formula & space group & observed & method & atomic volume [Å3/atom] \\
\hline
CaRu & P4/mmm & - & r²SCAN+rVV10 & 19.6 \\
Rh$_{3}$In$_{5}$Sn$_{2}$ & Fmmm & - & r²SCAN & 20.8 \\
Cs$_{9}$Sb$_{2}$I$_{3}$ & P-3m1 & - & r²SCAN+rVV10 & 69.5 \\
CrMoO$_{6}$ & Imm2 & - & r²SCAN+U & 15.5 \\
PdSeO$_{4}$ & C2/c & - & r²SCAN & 15.4 \\
Ba$_{3}$Ta$_{2}$O$_{8}$ & R-3m & - & r²SCAN & 17.5 \\
Sr$_{2}$YPaO$_{6}$ & P2$_{1}$/c & - & r²SCAN & 15.6 \\
WNiP & Pnma & - & r²SCAN & 12.2 \\
Hg$_{2}$Zr$_{5}$N$_{4}$ & R-3m & - & r²SCAN & 14.8 \\
LaTeCl & P4/nmm & - & r²SCAN & 28.8 \\
BaZn & R-3m & - & optB86b-vdW & 37.5 \\
CsSb$_{4}$O$_{6}$Cl & P6/mmm & - & vdW-DF3-opt2 & 23.1 \\
ZrIrSn & P-62c & ZrIrSn (P-62m): volume = 18.88 Å³/atom (diffraction) & r²SCAN & 19.2 \\
CsBa2Sn6 & P-3m1 & - & GGA-PBE & 38.7 \\
Sr$_{2}$CdAs$_{2}$ & Cmc2$_{1}$ & volume = 28.52 Å³/atom (150 K, diffraction) & r²SCAN & 29.0 \\
YPt3B & P4mm & - & r²SCAN & 15.8 \\
YCI & C2/m & volume = 24.03 Å³/atom (diffraction) & r²SCAN+rVV10 & 24.6 \\
RbYO$_{2}$ & P6$_{3}$/mmc & - & r²SCAN & 17.1 \\
HgPt$_{7}$O$_{16}$ & C2/m & - & r²SCAN & 11.1 \\
KNaO & P4/nmm & - & r²SCAN+rVV10 & 15.9 \\
LiScAu$_{2}$ & Fm-3m & - & r²SCAN+rVV10 & 17.1 \\
Ga$_{4}$Si & F-43m & - & r²SCAN+rVV10 & 37.4 \\
half-Heusler TbNiSb & F-43m & volume = 21.11 Å³/atom (diffraction) & r²SCAN & 21.2 \\
SnClF & P4/nmm & SnClF (Pnma): volume = 22.59 Å³/atom (diffraction) & r²SCAN & 19.7 \\